crystal & symmetry & system & measured & theory & remark & volume [Å³ per atom] \\
\hline
GaSe & Fm$\bar{3}$m & - & GaSe (P63/mmc): volume 24.13 Å³/atom (diffraction) & PBE+D3(BJ) & - & 20.3 \\
ScVAs2 & R-3m & -1.6% biaxial strain in the (0001) plane & - & DFT (PBEsol) & - & 17.4 \\
M'-type YTaO$_4$ & - & +2% uniaxial strain parallel to [010] & unstrained YTaO4 (P2/c): volume 12.21 Å³/atom (diffraction) & DFT (PBE) & - & 12.8 \\
DyLaNi$_2$C$_4$ & Amm2 & biaxially strained by -1.2% in the (001) plane & - & DFT (PBEsol) & - & 12.4 \\
CdSnO$_2$ & P4mm & - & - & DFT (LDA) & - & 16.2 \\
Mg$_5$Zn$_2$O$_7$ & C2/m & biaxially strained by +3% in the (100) plane & - & rigid-ion Morse (force field) & - & 9.8 \\
Li$_2$PNbS$_6$ & R3 & +1% uniaxial strain parallel to [1$\bar{1}$00] & - & PET-MAD-S 1.6+D3(BJ) (machine-learned potential) & - & 20.9 \\
cubic perovskite KMnF$_3$ & Pm$\bar{3}$m & ferromagnetic (111) planes stacked antiferromagnetically & KMnF3 (Pm-3m): volume 14.66 Å³/atom (190 K, diffraction) & DFT (PBEsol) & - & 14.4 \\
SnSi$_2$ & I$\bar{4}$m2 & - & - & PET-OMat-S (machine-learned potential) & - & 25.1 \\
ordered InGa$_{0.5}$Al$_{0.5}$O$_3$ & P$\bar{6}$m2 & biaxially strained by +3.6% in the (0001) plane & - & DFT (PBEsol) & - & 11.7 \\
TiTa$_2$NbN$_4$ & P2/m & at 6 GPa & - & DFT (PBE) & - & 10.3 \\
ScSbSTe$_2$ & Pm & - & - & DFT (PBEsol) & - & 28.1 \\
rock-salt TaC & Fm-3m & - & volume 11.04 Å³/atom (diffraction) & AM05 & - & 10.9 \\
Na$_2$LiOs$_2$O$_6$ & R$\bar{3}$ & - & - & MACE-MPA-0 (machine-learned potential) & doubtful: it relaxed to a cell whose proportions differ from the given one's by over 8% & 11.9 \\
BaCaTi2O6 & P4/mmm & +1% uniaxial strain along [001] & - & PET-OMAD-S (machine-learned potential) & - & 12.0 \\
Ti$_3$MoSi$_3$Ge & Pm & -3% uniaxial strain parallel to [100] & - & PET-MAD-S 1.6 (machine-learned potential) & - & 14.9 \\